DFT results

Compound; Space group; Method; Remark; Volume [Å³/atom]; experimental value
Au3Al2; R-3m; PBEsol; -; 17; -
rhombohedral LaAuO; R-3m; MACE-MPA-0 (machine-learned potential); -; 22; -
monoclinic Ag3Au3In2; C2; r2SCAN; -; 18; -
monoclinic Hf2Zr3C5; C2/m; r2SCAN; -; 13; -
tetragonal ZrPt6Ag; P4/mmm; PET-OMAD-S (machine-learned potential); -; 16; -
hexagonal zirconium(IV) selenide; P6_3mc; r²SCAN+D3(BJ); -; 26; -
KInAu2I4; I222; PET-MAD-S 1.6 (machine-learned potential); -; 39; -
Y2Fe2CSn2; C2/m; PBEsol; -; 18; -
Sc4Ga2O; I4/mmm; r2SCAN; -; 18; -
SiO2; R32; PET-MAD-S 1.6 (machine-learned potential); -; 16; SiO2 (P3221): volume = 13.03 Å³/atom (diffraction)
wurtzite aluminium arsenide; -; r2SCAN; -; 23; AlAs (F-43m): volume = 22.67 Å³/atom (diffraction)
monoclinic MgPt2Si2; C2/m; PBEsol; -; 16; -
zeta′-Au5Sn; -; vdW-DF3-opt2; -; 18; volume = 17.88 Å³/atom (diffraction)
orthorhombic BiAlO3; Pnma; r2SCAN; -; 11; -
monoclinic Au4Cu5Zn; C2/m; PBEsol; -; 14; -
Ta2Co3Ni3Al4; I4/mmm; HSE12s; -; 12; -
monoclinic Sr2CaLaTe4; P2/m; HSE06; -; 35; -
orthorhombic PdNi2P; Cmcm; r2SCAN; -; 12; -
tetragonal CaMg2CdTe2Se2; I4/mmm; rMS-RPBEl; -; 26; -
monoclinic SrCaPb2Te4; P2/m; PET-OMAD-S (machine-learned potential); -; 34; -
tetragonal Hf4MoGe3; I4/mcm; r2SCAN; -; 18; -
tetragonal NdRh2Ge2; I4/mmm; MACE-MPA-0 (machine-learned potential); -; 18; volume = 17.87 Å³/atom (diffraction)
cubic Ti4Ni3PtGe4; P-43m; r²SCAN+rVV10; -; 15; -
orthorhombic CaSn2O3; Pnma; rVV10; -; 19; -
monoclinic Ta5NbC3Se6; Cm; rVV10; -; 18; -
monoclinic K2PdCd2Cl8; C2/m; MACE-MPA-0 (machine-learned potential); -; 28; -
monoclinic Bi2Se2Te; C2/m; rev-vdW-DF2; -; 31; Bi2Se2Te (R-3m): volume = 29.43 Å³/atom (diffraction)
Hf3Pb; Pm-3m; LDA; -; 21; -
tetragonal ScAl3Ge2Se2; I4/mmm; PBEsol; -; 19; -
galaxite (manganese(II) aluminate); -; r2SCAN; not the ground state; 10; -
orthorhombic Hf2SSe3; Pmn2_1; rVV10; -; 25; -
cubic MnAgCuAl; F-43m; PET-OMat-S (machine-learned potential); -; 15; -